Mn3TeO6 (R-3): theory against experiment

Volume. Calculations give 12.02 Å³/atom with GGA-PBEsol, 12.63 Å³/atom with PBE+U, 11.99 Å³/atom with r2SCANh, 12.21 Å³/atom with r2SCAN+U, 12.1 Å³/atom with HSE, 12.08 Å³/atom with r2SCAN+U+rVV10, 12.75 Å³/atom with MACE-MPA-0 (machine-learned potential), 11.91 Å³/atom with r2SCAN+rVV10 and 12.03 Å³/atom with r²SCAN. Measurements give 12.11 Å³/atom (293 K, diffraction).

Lattice constant c. Calculations give 10.67 Å with r²SCAN, 10.85 Å with PBE+U and 10.69 Å with GGA-PBEsol. Measurements give 10.65 Å (5 K, neutron powder diffraction), 10.673 Å (293 K, diffraction), 10.673 Å (rhombohedral, ceramic, hexagonal setting, diffraction) and 10.68 Å (Mg3TeO6 type, X-ray diffraction).

Band gap. Calculations give 1.59 eV with r2SCAN+U+rVV10, 1.43 eV with TASK, 1.06 eV with r²SCAN, 0.60 eV with r2SCAN+rVV10, 2.77 eV with PBEsol+DMFT, 2.08 eV with GW (G0W0@r2SCAN), 0.00 eV with GGA-PBEsol, 2.27 eV with r2SCANh, 1.93 eV with HSEsol, 2.69 eV with HSE and 1.55 eV with r2SCAN+U. In the lab it is 2.6 eV (optical gap, from a plot for an indirect gap, at room temperature, by diffuse reflectance, on a powder).